CaScSi3O8(OH) (P-1)
functional: DFT-r2SCAN
heat of formation: -3.07 eV atom⁻¹

CrVO4-type gallium phosphate
functional: DFT-r2SCAN
average volume per atom: 10.3 Å³ per atom
measured: GaPO4 (P3121): volume = 12.74 Å³/atom (293 K, diffraction)

aluminum niobate (I41md)
functional: DFT-r2SCAN
magnetization M: 0.00 Bohr magnetons per atom

Cu3Sc5S4 (R-3m)
functional: DFT-r2SCAN
bulk elastic modulus: 102 GPa

Gd3O4 (Pmn21)
functional: DFT-r2SCAN
maximum atomic magnetic moment μ_max: 6.90 μB
volume magnetization μ_0M: 0.00 T
energy by which FM order is favored over the best competing order: -16 meV per magnetic atom

BiRuTcO6 (R3)
functional: DFT-r2SCAN
magnetization M: 0.00 Bohr magnetons per atom

matlockite-type strontium fluoroiodide, (001) slab
functional: r2SCAN+rVV10
E_surf: 0.12 J/m^2

Y2MgSnO6 (P21/c), treated as non-magnetic
functional: r2SCAN+U+rVV10
heat of formation: -3.20 eV atom⁻¹

MgAlSb (P4/nmm)
functional: r2SCAN+rVV10
magnetization M: 0.00 Bohr magnetons per atom

Bi2RuO6 (C2/c)
functional: DFT-r2SCAN
maximum atomic magnetic moment μ_max: 1.38 μB
volume magnetization μ_0M: 0.00 T
energy by which FM order is favored over the best competing order: -146 meV per magnetic atom

MnNi2Bi (P-3m1)
functional: r2SCAN+rVV10
magnetization M: 1.20 Bohr magnetons per atom

Te2SO3 (P21)
functional: r2SCAN+rVV10
average volume per atom: 19.5 Å³ per atom

Ni2CrO5 (I41/amd)
functional: r2SCAN+U
shear modulus of elasticity: 62 GPa
modulus of elasticity: 160 GPa

Y2PdAs2 (P63/mmc), (30-38) slab
functional: DFT-r2SCAN
E_surf: 1.31 J/m^2

KTaO3 (Pm-3m)
functional: DFT-PBEsol
magnetization M: 0.00 Bohr magnetons per atom

Zn4InP5 (Cmc21)
functional: r2SCAN+rVV10
heat of formation: -0.22 eV atom⁻¹

Nb3As (P42/n)
functional: DFT-r2SCAN
bulk elastic modulus: 192 GPa

MoO(OH) (Pmn21)
functional: r2SCAN+U
bulk elastic modulus: 159 GPa

BaNb2Co2As4 (P-6m2)
functional: DFT-r2SCAN
heat of formation: -0.55 eV atom⁻¹

Mg2CrBi (I4/mmm)
functional: r2SCAN+rVV10
heat of formation: 0.07 eV atom⁻¹

Y2RuO7 (P21)
functional: r2SCAN+rVV10
magnetization M: 0.00 Bohr magnetons per atom

TaMn (Pm-3m), (210) slab, treated as non-magnetic
functional: DFT-r2SCAN
E_vac − E_F: 4.18 eV

Sc4MgFe2Ni (I4/mmm), double counting: fixed, bands: pbesol, kelvin: 600
functional: PBEsol+DMFT at 600 K with a fixed double counting, paramagnetic
paramagnetic DMFT band gap: 0.0 eV
DMFT mass enhancement: 1.74
DMFT Sommerfeld coefficient per mole of formula units: 46.6 mJ/(mol K²)
largest dynamically screened local magnetic moment along a single axis in the paramagnetic phase (DMFT): 1.05 μB
largest unscreened (instantaneous) local moment along one axis within DMFT: 1.98 μB

Lu2RuO5 (C2/m)
functional: DFT-HSE06
theoretical E_g^dir: 1.99 eV
mass density: 8.77 g cm⁻³